DFT results

Crystal	Space group	Case	Theory	Remark	Result	lab value
BaAl2Te4	P4/nbm	300 K	r2SCAN+rVV10	-	median free path (heat carriers) 29 nm; median speed (heat carriers) 1.6 km/s; median lifetime (heat carriers) 17 ps	-
CuCrS2	R3m	300 K	r²SCAN	-	lattice thermal conductivity (a) 2.8 W/(m K); lattice thermal conductivity (b) 2.8 W/(m K); lattice thermal conductivity (c) 2.4 W/(m K)	thermal conductivity 1.1 W/(m K) (polycrystal, 295 K, less the electrons' part, light flash diffusivity with Dulong-Petit heat capacity)
alpha-As2Se3	-	hole carriers	r2SCAN + spin-orbit coupling	-	highest power factor over relaxation time (300 K) 10 ×10¹⁰ W/(m K² s); highest power factor over relaxation time (600 K) 20 ×10¹⁰ W/(m K² s); highest power factor over relaxation time (900 K) 27 ×10¹⁰ W/(m K² s)	-
NaCl-type YP	-	hole carriers	r2SCAN + spin-orbit coupling	The undoped crystal's own electrons and holes change the coefficient by 10 μV/K or more up to 10²⁰ per cm³ at 300 K, up to 10²⁰ at 600 K and up to 10²¹ at 900 K, and the second set's often at heavier doping and lower temperature too. Those values, of which some even have their sign reversed, hang on the overlap, and on giving electrons and holes the same relaxation time. r2SCAN can close a real gap. HSE06 gives these bands no gap	Seebeck coefficient at 600 K (doping 1e+18 per cm³) -12 μV/K; Seebeck coefficient at 600 K (doping 1e+19 per cm³) -11 μV/K; Seebeck coefficient at 600 K (doping 1e+20 per cm³) -7 μV/K; Seebeck coefficient at 600 K (doping 1e+21 per cm³) 32 μV/K	-
TaRhS4	Pmn21	-	r2SCAN+rVV10	-	polar well depth upper bound 2.9 meV/atom; non-polar reference's energy above the crystal 2.9 meV/atom	-
chalcopyrite CdSnP2	-	-	r2SCAN+rVV10	-	vibrational free energy (50 K) 37 meV/atom; vibrational free energy (100 K) 32 meV/atom; vibrational free energy (200 K) 13 meV/atom; vibrational free energy (298 K) -16 meV/atom; vibrational free energy (600 K) -147 meV/atom; vibrational free energy (1000 K) -379 meV/atom	-
HgZnS2	Pmc21	-	r²SCAN	-	electron Frohlich coupling 0.578; electron polaron binding 16 meV; electron polaron mass 0.13 m_e; hole Frohlich coupling 1.27; hole polaron binding 35 meV; mean longitudinal polar phonon 27 meV	-
BaSrSi4	Pnma	300 K	r²SCAN	-	lattice thermal conductivity (a) 0.93 W/(m K); lattice thermal conductivity (b) 1.2 W/(m K); lattice thermal conductivity (c) 0.91 W/(m K)	-
SrSn3O4	P-62c	-	r²SCAN	-	volume 18.2 Å³/atom	-
Sr2PN3	Cmce	holes	HSE06 + spin-orbit coupling	-	highest power factor over relaxation time (with a coefficient of at least 100 microvolt per K, 300 K) 10 ×10¹⁰ W/(m K² s)	-
GaNbO4	C2/m	hole carriers	HSE06 + spin-orbit coupling	-	Seebeck coefficient at 600 K (doping 1e+18 per cm³) 806 μV/K; Seebeck coefficient at 600 K (doping 1e+19 per cm³) 608 μV/K; Seebeck coefficient at 600 K (doping 1e+20 per cm³) 410 μV/K; Seebeck coefficient at 600 K (doping 1e+21 per cm³) 213 μV/K	-
RbFe(SO4)2	P-3	-	r2SCAN+U	-	magnetic moment 0.00 μB/atom	-